OFR2 run on arsenopyrite-type IrN2 finished: calculated widest gap near the Fermi level = 0.396 eV, calculated gap between filled and empty levels = 0.396 eV
SG4 run on Zn2PAs3 in Cmc21 (remark: doubtful: it includes the strain energy of another functional's geometry) finished: formation energy = 0.0 eV per atom
PBEsol run on (100)-oriented Mg2AgGaS4 surface in I-42m, no. 121, 14.2 Å thick layer finished: calculated smallest direct gap = 1.583 eV
OFR2 run on TiTaCoRuAl4 in Pmm2, no. 25 finished: calculated band gap = 0.0 eV
HSE06 run on theta-Al2O3 in C2/m, Ge substituting for Al (4-fold site), 1 in 24 finished: calculated widest gap near the Fermi level = 3.671 eV, calculated gap between filled and empty levels = 1.653 eV, net spin moment of the cell = 1 μB, largest spin moment on one atom = 0.308 μB [experimental value: undoped Al2O3 (θ, C2/m): band gap = 7.4 eV]
r2SCAN+D3(BJ)-ATM run on (101)-oriented Mg2Rh2Zn surface in P4/mbm, no. 127, 13.2 Å thick layer finished: work function = 3.9 eV
HSE06 run on MgAg2SnSe4 in I-42m, no. 121 finished: calculated widest gap near the Fermi level = 1.095 eV, calculated gap between filled and empty levels = 1.095 eV
WC run on (010)-oriented RhPt2Ge4 surface in C2/m, no. 12, 6.7 Å thick layer (remark: doubtful: it includes the strain energy of another functional's geometry) finished: surface energy = 1.4 J/m²
PBEsol run on (110)-oriented NbVMn2 surface in P4/mmm, no. 123, 8.3 Å thick layer (remark: doubtful) finished: surface energy = 2.9 J/m²
PBEsol run on MgCuVO4 in Cmcm finished: lattice constant a = 5.709 Å, lattice constant b = 8.604 Å, lattice constant c = 6.206 Å [experimental value: a = 5.693, b = 8.706, c = 6.279 Å (single crystal, single-crystal X-ray diffraction, on the paper's own axes)]
MS1 run on MgV2Cl6 in C2/m, no. 12, neutral Cl vacancy defect (next to 2 Mg and 1 V), simulation box of 27 atoms (remark: not the ground state) finished: net spin moment of the cell = 19 μB, largest spin moment on one atom = 2.843 μB
HSE06 run on LaNiGa3 in I-4m2, no. 119 finished: density of states within about 0.2 eV of the Fermi level = 0.349 states/eV per atom
r2SCAN run on Ba2Ir2BSn2 in C2/m, no. 12, Ni-for-Ir substitution, 1/8 substitution finished: lattice constant a = 12.58 Å, lattice constant b = 4.620 Å, lattice constant c = 8.137 Å, mean distance from the doped site to its nearest neighbour = 1.859 Å, change in volume per atom = -0.389 %
r2SCAN run on YMnVSi2 in I-4m2, no. 119, neutral vanadium vacancy defect, simulation box of 25 atoms (remark: doubtful) finished: density of states within about 0.4 eV of the Fermi level = 0.431 states/eV per atom, spin polarisation near the Fermi level = -14.73 %, net spin moment of the cell = 6.754 μB, largest spin moment on one atom = 3.310 μB
SG4 run on Bi2Sb4SeTe8, sheet (remark: doubtful) finished: electron affinity = 4.3 eV
WC run on Ti7VC4 in R3m, no. 160, Zr-for-Ti substitution (site 2 of 3), dopant: Zr, 7.14% finished: density of states within about 0.4 eV of the Fermi level = 0.639 states/eV per atom
PBEsol run on Ag2ZnGeTe4 in I-4, Si substituting for Ge, 1 in 4 finished: calculated gap between filled and empty levels = 0.113 eV
SCAN run on Bi2Te2Se in P21/m (remark: doubtful: it includes the strain energy of another functional's geometry) finished: formation energy = -0.1 eV per atom [experimental value: Bi2Te2Se (R-3m): formation enthalpy = -102 kJ/mol (at 298 K, by electromotive force measurements)]
TM run on (100)-oriented Hf2Ni surface in I4/mcm, no. 140, 9.5 Å thick layer finished: work function = 3.3 eV
MACE-MPA-0 (machine-learned potential) run on Ta2MoCo9 in P-3m1, no. 164 finished: shear modulus (Hill average) = 118.5 GPa, Young's modulus (Hill average) = 303.2 GPa, elastic constant C11 = 405.7 GPa, elastic constant C12 = 151.5 GPa, elastic constant C13 = 130.4 GPa, elastic constant C33 = 427.4 GPa
PBEsol run on La3Ni8Sn in Cm, neutral Ni vacancy (site 1 of 4), 36-atom cell, from the pure elements (remark: doubtful: a reported test of magnetic order or of stability may not show what is said of it) finished: formation energy = 0.2 eV
HSE06 run on In6AlGaPtO8 in F-43m, no. 216 finished: bulk modulus = 146 GPa
PBE0 run on Sr2SnO4 in Cmce, Cu substituting for Sn, 1 in 4 finished: calculated widest gap near the Fermi level = 2.589 eV, calculated gap between filled and empty levels = 1.828 eV, net spin moment of the cell = 1 μB, largest spin moment on one atom = 0.598 μB [experimental value: undoped Sr2SnO4 (Cmce): optical gap = 4.6 eV (roughly, at an unstated temperature, by optical absorption)]
PBEsol run on Pd3NiGe4 in Pm, no. 6, neutral Pd vacancy defect (site 2 of 3), 32 atoms per supercell, pure elements as reference finished: formation energy = 1.5 eV
PBEsol run on MnCr2TeO8 in Cmmm (remark: not the ground state) finished: formation energy = -1.6 eV per atom
PBEsol run on HfIr3Ge4 in Pm finished: volume = 16 Å³ per atom
LDA run on HfZr3Bi4 in Pmmn, Sn substituting for Bi (site 1 of 3), 1 in 16 finished: density of states within about 0.4 eV of the Fermi level = 0.609 states/eV per atom
GAM run on MgLa2Ir3Ge4 in C222, no. 21, Sb-for-Ge substitution (site 1 of 3), 1/12 substitution (remark: doubtful: it includes the strain energy of another functional's geometry) finished: substitution energy = 0.3 eV
r2SCAN run on Y2Au2Pb in P4_2/mnm, no. 136, Ag-for-Pb substitution, 1/8 substitution finished: density of states within about 0.4 eV of the Fermi level = 0.490 states/eV per atom
SevenNet-l3i5 (machine-learned potential) run on DyAu2In in Fm-3m, no. 225 finished: formation energy = -0.7 eV per atom
r2SCAN run on Ge5S2Se2Te in Cm, neutral Te-on-Se antisite (site 2 of 2), 30-atom cell finished: calculated widest gap near the Fermi level = 0.285 eV, calculated gap between filled and empty levels = 0.285 eV
LDA run on Ti3Ru4Al in Pmmm, no. 47 finished: density of states within about 0.4 eV of the Fermi level = 0.429 states/eV per atom